Computed values

1. HfO2 in C2/m: r²SCAN (remark: doubtful: two programs disagree under PBEsol; without LO-TO splitting) highest Γ-point phonon frequency 861 1/cm [expt.: HfO2 (P21/c): highest zone-centre phonon = 773 cm⁻¹ (Raman scattering)]
2. PdRb2Te2 in Immm: r²SCAN (remark: without LO-TO splitting) highest Γ-point phonon frequency 191 1/cm
3. C2In2MoZr3 in P3m1: r²SCAN+SOC E_f -0.66 eV atom⁻¹
4. KBaAs in F-43m, on the lattice of KBaP: PBEsol theoretical smallest direct gap 1.217 eV
5. BaIrPdO6 in P312, -1.6% biaxial strain in the (0001) plane: r²SCAN average volume per atom 14.9 Å³/atom
6. AsBi2Cs4PSr4 in I4mm: HSE06 average volume per atom 45.4 Å³/atom
7. C3Ta2TiV in R3m: SevenNet-0 (machine-learned potential) lowest Γ-point phonon frequency excluding acoustic modes (imaginary reported as negative) 88.58 1/cm
8. LaN4Zr3 in Cmmm: r²SCAN density of states within about 0.2 eV of the Fermi energy 0.288 states/eV per atom
9. BGaIn2P4 in Amm2: PBEsol E_f -0.07 eV atom⁻¹
10. GeO6SiSn in P312: SOGGA11 E_f -1.65 eV atom⁻¹
11. N2W in P-6m2, +2.4% biaxial strain in the (10-10) plane: r²SCAN (remark: without LO-TO splitting) highest Γ-point phonon frequency 958 1/cm
12. HfZr3Au2 in P4mm: PBEsol lowest Γ-point phonon frequency excluding acoustic modes (imaginary reported as negative) 58.98 1/cm